First-principles data

compound	space group	system	method	volume per atom [Å³ per atom]	measured
ordered Mg0.5Zn0.5Se	P3m1	+1.5% uniaxial strain along [0001]	PET-MAD-S 1.6+D3(BJ) (machine-learned potential)	24.3	-
Cd2OSe	I-42d	-	HSE	21.8	-
BaSr2MgTe4	Imma	-	HSE	36.4	-
CrPt6As	P4/mmm	-	GGA-PBEsol	14.9	-
ordered In0.5Ga0.5P0.5Sb0.5	P2221	+2% biaxial strain in the (001) plane	PET-OMat-S+D3(BJ) (machine-learned potential)	27.6	-
B20 CrGe	P213	+0.75% uniaxial strain along [111]	GGA-PBEsol	13.0	-
In2Au4BiSb	Amm2	+0.8% uniaxial strain along [010]	PET-OMAD-S (machine-learned potential)	21.7	-
ordered Al0.5In0.5Bi2Se4	P2/m	+1% uniaxial strain along [100]	r²SCAN	27.6	-
ordered In0.75Al0.25P0.5Sb0.5	Amm2	-1% uniaxial strain along [100]	r²SCAN	28.6	-
TiVSi	P4/nmm	-	mBEEF	14.3	-
YScGaN3	Imm2	-	LAK	12.3	-
MgNi5	Cmmm	-	GGA-PBEsol	11.2	-
Ir7Ni3	C2/m	+2.25% biaxial strain in the (001) plane	SevenNet-0 (machine-learned potential)	13.8	-
Sb4Te3	R-3m	-	GGA-PBEsol	31.0	-
Ga3AlN3P	Imm2	Cm order with 42% unlike pairs	MACE-MPA-0+D3(BJ) (machine-learned potential)	13.1	-
CH3BCl5NSi	P21/m	-	LDA	16.2	volume = 18.13 Å³/atom (100 K, diffraction)
Au12In3Sn	P4/mmm	-	SevenNet-l3i5 (machine-learned potential)	19.2	-
Ti2Ta2Nb2C3	C2/m	+0.75% biaxial strain in the (001) plane	GGA-PBEsol	13.5	-
Zn6S2Te3Se	P1	at 4 GPa	r²SCAN	22.9	-
FePd3	I4/mmm	-	r²SCAN	14.4	-
CrRh2Pb	I4/mmm	+2% biaxial strain in the (001) plane	PET-OMat-S (machine-learned potential)	16.4	-
LaYSbBi	R3m	-	GGA-PBEsol	31.9	-
ordered Cs0.5Na0.5Br	P4/nmm	-	r²SCAN	38.3	-
Hf3Zr2CrN6	P2/m	-1% uniaxial strain along [100]	PET-OMat-S (machine-learned potential)	11.3	-
ordered YP0.8Sb0.2	R-3m	-	GGA-PBEsol	23.2	-
VB3	R-3m	-	GGA-PBEsol	7.7	-
ordered GaP0.875Sb0.125	I-42m	-	GFN1-xTB (tight binding)	23.2	-
Sr5Pt2Sn	I4/mcm	-	SevenNet-l3i5 (machine-learned potential)	33.3	-
Mn2FePb3	Cmmm	-	PET-OMat-S (machine-learned potential)	20.4	-
Zr5Mn3	P4/mmm	-	GGA-PBEsol	17.1	-
ordered Zn0.2Cd0.8S0.8Se0.2	P1	-0.5% uniaxial strain along [010]	GGA-PBEsol	24.2	-
LaTaO4	Pbca	+2.4% biaxial strain in the (001) plane	r²SCAN	14.2	unstrained LaTaO4 (Pbca): volume = 13.66 Å³/atom (diffraction)